Computed values

O₆VY₃ (R3̄, No. 148)
functional: HSE
highest V on-site moment magnitude within atom-centered spheres: 1.60 Bohr magnetons

triclinic As₂Cu₄O₉
functional: HSE
highest Cu on-site moment magnitude within atom-centered spheres: 0.77 Bohr magnetons
highest O on-site moment magnitude within atom-centered spheres: 0.18 Bohr magnetons

Cu3Mo2O9 (P-1)
functional: HSE
highest Cu on-site moment magnitude within atom-centered spheres: 0.74 Bohr magnetons
highest O on-site moment magnitude within atom-centered spheres: 0.16 Bohr magnetons
experiment: Cu3Mo2O9 (monoclinic P2_1/m, P21/m): ordered moment = 0.74 μB (for Cu, 1.6 K, neutron powder diffraction)

B₂Ba₂FeO₆ (P1̄, No. 2)
functional: HSE
highest Fe on-site moment magnitude within atom-centered spheres: 3.45 Bohr magnetons

NaFe3Al6Si6O21(BO3)3F (R3m)
functional: HSE
highest Fe on-site moment magnitude within atom-centered spheres: 3.94 Bohr magnetons
highest O on-site moment magnitude within atom-centered spheres: 0.22 Bohr magnetons

Cu₂GaS₄Sr (I4̄2m, No. 121)
functional: HSE
highest Cu on-site moment magnitude within atom-centered spheres: 0.22 Bohr magnetons

Ag2MnCl6 (R-3)
functional: HSE
highest Mn on-site moment magnitude within atom-centered spheres: 3.25 Bohr magnetons

Cl₆CsInNb (C2/c, No. 15)
functional: HSE
highest Nb on-site moment magnitude within atom-centered spheres: 0.63 Bohr magnetons

CrF₈In₂Pb (P1̄, No. 2)
functional: HSE
highest Cr on-site moment magnitude within atom-centered spheres: 3.05 Bohr magnetons

CrF₆Ir (R3̄, No. 148)
functional: HSE
highest Cr on-site moment magnitude within atom-centered spheres: 2.44 Bohr magnetons

Ag₂CoF₆Zn (P2₁/c, No. 14)
functional: HSE
highest Co on-site moment magnitude within atom-centered spheres: 2.66 Bohr magnetons

FFeO₃Sr₂ (P4/nmm, No. 129)
functional: HSE
highest Fe on-site moment magnitude within atom-centered spheres: 3.83 Bohr magnetons
highest O on-site moment magnitude within atom-centered spheres: 0.18 Bohr magnetons

AcO₆Rh₂ (P3̄1m, No. 162)
functional: HSE
highest Rh on-site moment magnitude within atom-centered spheres: 0.68 Bohr magnetons
highest O on-site moment magnitude within atom-centered spheres: 0.20 Bohr magnetons

Mg₂O₉V₄ (C2/c, No. 15)
functional: HSE
highest V on-site moment magnitude within atom-centered spheres: 1.40 Bohr magnetons

BCsFeHO₉P₂ (P2₁/c, No. 14)
functional: HSE
highest Fe on-site moment magnitude within atom-centered spheres: 4.07 Bohr magnetons

CoCs₃F₉Zn₂ (R3̄m, No. 166)
functional: HSE
highest Co on-site moment magnitude within atom-centered spheres: 2.64 Bohr magnetons

Mn2(TeO3)Br2 (P21/m)
functional: HSE
highest Mn on-site moment magnitude within atom-centered spheres: 4.22 Bohr magnetons

CdCl₆Mn (R3̄m, No. 166)
functional: HSE
highest Mn on-site moment magnitude within atom-centered spheres: 3.21 Bohr magnetons

Cl₆CrCsCu (C2, No. 5)
functional: HSE
highest Cr on-site moment magnitude within atom-centered spheres: 2.73 Bohr magnetons
highest Cu on-site moment magnitude within atom-centered spheres: 0.68 Bohr magnetons

Ni2Se (Cmcm)
functional: HSE
highest Ni on-site moment magnitude within atom-centered spheres: 1.06 Bohr magnetons

Mo(O2)F5 (Immm)
functional: HSE
highest O on-site moment magnitude within atom-centered spheres: 0.57 Bohr magnetons
highest Mo on-site moment magnitude within atom-centered spheres: 0.50 Bohr magnetons

F₆FeRe (C2/m, No. 12)
functional: HSE
highest Fe on-site moment magnitude within atom-centered spheres: 3.49 Bohr magnetons
highest Re on-site moment magnitude within atom-centered spheres: 1.50 Bohr magnetons

MgGaCrO4 (P4122)
functional: HSE
highest Cr on-site moment magnitude within atom-centered spheres: 2.48 Bohr magnetons

orthorhombic perovskite FeO₃Ti
functional: HSE
highest Fe on-site moment magnitude within atom-centered spheres: 3.43 Bohr magnetons
experiment: FeO3Ti (R-3): ordered moment = 4 μB (for Fe, approximate, neutron diffraction)